{"compound": "beta-TiBr₃", "method": "r2SCAN+U+rVV10", "magnetization M [μ_B/atom]": 0.0}
{"compound": "Cs₃TaSnSb₄", "space_group": "P2₁, #4", "method": "DFT (r2SCAN)", "magnetization M [μ_B/atom]": 0.0}
{"compound": "ScTi₃B₄N₂", "space_group": "R3̄m, #166", "method": "DFT (PBE)", "magnetization M [μ_B/atom]": 0.0}
{"compound": "Y₂BiSb", "space_group": "R3̄m, #166", "method": "DFT (r2SCAN)", "magnetization M [μ_B/atom]": 0.0}
{"compound": "Cs₂PdBr₄", "space_group": "P4/mmm, #123", "method": "r2SCAN+rVV10", "magnetization M [μ_B/atom]": 0.0}
{"compound": "VPoCl₆", "space_group": "P3̄1m, #162", "method": "r2SCAN+U", "magnetization M [μ_B/atom]": 0.0}
{"compound": "RbBaFe₄P₄", "space_group": "P4/mmm, #123", "method": "DFT (r2SCAN)", "magnetization M [μ_B/atom]": 0.0}
{"compound": "CuIn3As2Se2", "space_group": "Pm", "method": "r2SCAN+rVV10", "magnetization M [μ_B/atom]": 0.0}
{"compound": "Li3OsO4", "space_group": "P2/c", "method": "DFT (r2SCAN)", "magnetization M [μ_B/atom]": 0.0}
{"compound": "B₂O₃", "space_group": "P6̄2m, #189", "method": "DFT (PBE)", "magnetization M [μ_B/atom]": 0.0}
{"compound": "Li₂Mn₃F₁₂", "space_group": "P312, #149", "method": "r2SCAN+U", "remark": "the magnetic order is undecided", "magnetization M [μ_B/atom]": 0.6}
{"compound": "hexagonal MnPtGa", "space_group": "P6₃/mmc, #194", "method": "DFT (PBE)", "magnetization M [μ_B/atom]": 0.0, "expt.": "saturation moment per atom = 0.8767 μB (Ni2In type, powder, 4 K, VSM magnetometry)"}
{"compound": "Sr₂FeTaO₆", "space_group": "P4/mbm, #127", "method": "r2SCAN+U", "magnetization M [μ_B/atom]": 0.0}
{"compound": "K3AuZn2As3", "space_group": "P-62m", "method": "DFT (PBE)", "magnetization M [μ_B/atom]": 0.0}
{"compound": "LiMnO₂", "space_group": "P2₁/c, #14", "method": "r2SCAN+U", "magnetization M [μ_B/atom]": 0.0}
{"compound": "Cu₃MoCl₆", "space_group": "P31m, #157", "method": "r2SCAN+U+rVV10", "magnetization M [μ_B/atom]": 0.0}